Simulation summary

Compound  Symmetry  Case  Method  Remark  Result  experiment
HfSn<sub>3</sub>S<sub>7</sub>Se  Cm  neutral Se-on-S antisite (SeS) (site 2 of 7), calculated in a cell of 24 atoms  HSE06+D3(BJ)  -  calculated largest spacing between adjacent energy levels near the Fermi level 0.847 eV; calculated E<sub>gap</sub> (HOMO-LUMO) 0.847 eV  -
IrIn<sub>2</sub>(110)  Fm-3m  4.5 Å thick layer  v2-sregTM  -  WF 4.28 eV  -
Sr<sub>3</sub>BeN<sub>2</sub>O(110)  P4/mmm  10.6 Å thick layer  HSE06  -  E<sub>vac</sub> − E<sub>VBM</sub> 3.27 eV  -
CoPd<sub>3</sub>(100)  I4/mmm  7.6 Å thick layer  LDA  -  WF 5.36 eV  -
Sc<sub>2</sub>InS(11-20)  R3m  7.0 Å thick layer  r²SCAN  -  mean nearest-neighbour distance 2.596 Å; slab thickness between the outermost nuclei 5.733 Å; minimum nearest-neighbour distance 2.469 Å  -
Co<sub>3</sub>NiSe<sub>7</sub>S  Cm  -  r²SCAN+rVV10  -  density of states within about 0.4 eV of the Fermi energy 0.510 states/eV per atom; energy of mixing ΔE<sub>mix</sub> (reference states: Co<sub>3</sub>NiSe<sub>8</sub> and Co<sub>3</sub>NiS<sub>8</sub>, both in space group C2/m) 2.342 meV/atom  -
Ti<sub>5</sub>Ru<sub>4</sub>Al  P4/mmm  -  HSEsol  -  density of states within about 0.2 eV of the Fermi energy 0.409 states/eV per atom  -
YZrAs  I4/mmm  neutral Y self-interstitial (Y<sub>i</sub>), calculated in a cell of 30 atoms  PBEsol  -  density of states within about 0.4 eV of the Fermi energy 0.725 states/eV per atom  -
La<sub>2</sub>Y<sub>2</sub>Sn<sub>2</sub>O  I4/mmm  neutral Y vacancy (VY), calculated in a cell of 35 atoms  r²SCAN  -  density of states within about 0.4 eV of the Fermi energy 0.688 states/eV per atom  -
Al<sub>6</sub>PAs<sub>4</sub>Sb  Pm  Ge-on-Sb substitution (GeSb), 1/4 substitution  r²SCAN  -  lattice parameter along the a axis 7.039 Å; lattice parameter b 3.988 Å; length of lattice vector c 9.935 Å; average distance from the dopant site to its 4 nearest neighbors 2.449 Å; atomic volume change ΔΩ/Ω<sub>0</sub> -0.991 %  -
Ta7Nb  I4/mmm  (100) surface, 9.3 Å film  r²SCAN+SOC  doubtful  density of states within about 0.2 eV of the Fermi energy 1.360 states/eV per atom  -
Hf<sub>3</sub>Pd<sub>2</sub>Al<sub>7</sub>  C2/m  neutral Pd-on-Hf antisite (PdHf) (20-fold site), relative to the pure elements, supercell of 36 atoms  PBEsol  doubtful: it relaxed to a cell whose proportions differ from the given one's by over 8%  formation enthalpy 1.92 eV  -
Hf<sub>4</sub>TiN<sub>4</sub>  I4/m  -  TM  -  density of states within about 0.2 eV of the Fermi energy 0.461 states/eV per atom  -
Mg<sub>2</sub>Zn<sub>3</sub>SSe<sub>4</sub>(010)  Imm2  8.1 Å thick layer  GAM  -  E<sub>vac</sub> − E<sub>VBM</sub> 5.85 eV  -
Fe<sub>2</sub>NiGa(100)  I4/mmm  3.5 Å thick layer  PBEsol  -  mean nearest-neighbour distance 2.384 Å; slab thickness between the outermost nuclei 2.091 Å; minimum nearest-neighbour distance 2.336 Å  -
Mg<sub>3</sub>Y<sub>2</sub>Co<sub>2</sub>(100)  Cmmm  5.6 Å thick layer  r²SCAN  -  density of states within about 0.2 eV of the Fermi energy 0.934 states/eV per atom  -
CsAlTe2  C2/c  Se substituting for Te, 1 in 24  LDA  -  calculated largest spacing between adjacent energy levels near the Fermi level 1.906 eV; calculated E<sub>gap</sub> (HOMO-LUMO) 1.906 eV  -
ZnTe  P6422  Sc substituting for Zn, 1 in 12  r²SCAN  doubtful: the moment doesn't fit the electron count, so bands are partly filled on this k-mesh  net spin magnetic moment per cell 0.638 Bohr magnetons; highest spin moment of any atom 0.312 Bohr magnetons  -
ZrRuCo4  F-43m  -  r²SCAN  -  net magnetic moment μ 1.29 μ_B/atom  -
Hf<sub>3</sub>PtS<sub>8</sub>  -  neutral Pt-on-Hf antisite (PtHf) (site 1 of 2) in a sheet, calculated in a cell of 36 atoms  vdW-DF2  -  calculated largest spacing between adjacent energy levels near the Fermi level 1.327 eV; calculated E<sub>gap</sub> (HOMO-LUMO) 1.327 eV  -
Si2S3O  C2  -  r²SCAN  -  volume 20.6 Å³/atom  -
KNaZnO<sub>2</sub>  C2/c  -  r²SCAN  -  volume 14.9 Å³/atom  KNaZnO2 (P21/c): volume 15.13 Å³/atom (diffraction)
Pd6In3Sn5  Cm  -  PET-OMAD-S (machine-learned potential)  -  bulk modulus K 98 GPa  -
Cs<sub>2</sub>RbNbOF<sub>5</sub>  I4mm  -  MS-PBEl  doubtful: a missing or small moment may come from starting with too little spin, or none  density of states within about 0.4 eV of the Fermi energy 0.281 states/eV per atom  -